Simulation summary

We ran hybrid DFT (HSE06) on Mo₂Ba₃O₉ [R3̄c, no. 167] and found that its computed least direct gap is 4.27 eV and its computed band gap with spin-orbit coupling is 4.21 eV.
We ran hybrid DFT (HSE06) on HfBa₄O₆ [R3̄c, no. 167] and found that its computed least direct gap is 4.51 eV.
When Al₅As₃S₃ [Pmm2, no. 25] is calculated with hybrid DFT (HSE06), the computed least direct gap is 2.31 eV, the computed band gap with spin-orbit coupling is 2.30 eV, the density is 2.99 g/cm³ and the energy above competing phases is 29 meV/atom.
We ran hybrid DFT (HSE06) on tetragonal silicon disulfide and found that its computed least direct gap is 4.33 eV.
When ordered Ba₀.₅Sr₀.₅I₂ [Imma, no. 74] is calculated with hybrid DFT (HSE06), the computed least direct gap is 4.73 eV and the computed band gap with spin-orbit coupling is 4.45 eV.
We ran hybrid DFT (HSE06) on InBiTe [C2/m, no. 12] and found that its computed least direct gap is 0.90 eV and its computed band gap with spin-orbit coupling is 0.19 eV.
When ZnCu₂GeTe₄ [I4̄, no. 82] is calculated with HSE06+D3, the computed least direct gap is 0.96 eV, the computed band gap with spin-orbit coupling is 0.50 eV, the density is 6.18 g/cm³ and the energy above competing phases is -5 meV/atom. In the lab, ZnCu2GeTe4 (stannite, I-42m) shows a density of 6.067 g/cm³ (300 K, X-ray).
When NbRbN₂ [Pbca, no. 61] is calculated with hybrid DFT (HSE06), the computed least direct gap is 3.01 eV and the computed band gap with spin-orbit coupling is 2.97 eV.
When CaHfN2 [R-3m] is calculated with hybrid DFT (HSE06), the computed least direct gap is 2.34 eV and the computed band gap with spin-orbit coupling is 1.40 eV.
We ran hybrid DFT (HSE06) on AlLaCaO₄ [C2/m, no. 12] and found that its computed least direct gap is 5.25 eV, its computed band gap with spin-orbit coupling is 4.94 eV, its density is 5.31 g/cm³ and its energy above competing phases is 32 meV/atom.
When CaB₂C₆ [Amm2, no. 38] is calculated with hybrid DFT (HSE06), the computed least direct gap is 1.03 eV.
We ran hybrid DFT (HSE06) on lead zirconate [Amm2, no. 38] and found that its computed least direct gap is 3.97 eV.
We ran hybrid DFT (HSE06) on ScNaSe₂ [R3̄m, no. 166] and found that its computed least direct gap is 3.05 eV and its computed band gap with spin-orbit coupling is 2.01 eV.
When HfCuKS₃ [Cmcm, no. 63] is calculated with hybrid DFT (HSE06), the computed least direct gap is 1.68 eV and the computed band gap with spin-orbit coupling is 1.64 eV. When HfCuKS3 (Cmcm) is measured, the band gap is 1.7 eV (powder, diffuse reflectance).
When AlYGeO₅ [Pbam, no. 55] is calculated with hybrid DFT (HSE06), the computed least direct gap is 6.10 eV.
We ran hybrid DFT (HSE06) on Cu2MgSiSe3S [Pmn21] and found that its computed least direct gap is 2.42 eV and its computed band gap with spin-orbit coupling is 2.40 eV.
When aluminum arsenate [I4̄, no. 82] is calculated with hybrid DFT (HSE06), the computed least direct gap is 6.61 eV and the computed band gap with spin-orbit coupling is 6.61 eV.
We ran hybrid DFT (HSE06) on zirconium nitride fluoride [Pmmn, no. 59] and found that its computed least direct gap is 3.12 eV.
When GaLaOSe₂ [Pca2₁, no. 29] is calculated with hybrid DFT (HSE06), the computed least direct gap is 2.61 eV and the computed band gap with spin-orbit coupling is 2.46 eV.
We ran DFT (r2SCAN) on Zn₂HgMgS₄ [I4̄2m, no. 121] and found that its computed least direct gap is 2.06 eV.
When LiGe3P3 [Pmc21] is calculated with hybrid DFT (HSE06), the computed least direct gap is 1.85 eV and the computed band gap with spin-orbit coupling is 1.48 eV.
When Ga₂SiTe [P4̄m2, no. 115] is calculated with hybrid DFT (HSE06), the computed least direct gap is 1.74 eV and the computed band gap with spin-orbit coupling is 0.66 eV.
We ran hybrid DFT (HSE06) on Zn2TaN3 [Pmc21] and found that its computed least direct gap is 2.16 eV and its computed band gap with spin-orbit coupling is 1.90 eV. When Zn2TaN3 (alloy, P63mc) is measured, the band gap is 2.4 eV (film, UV-Vis absorption).
We ran DFT (r2SCAN) on CaPb(BO3)2 [R-3] (no spin) and found that its computed least direct gap is 3.06 eV.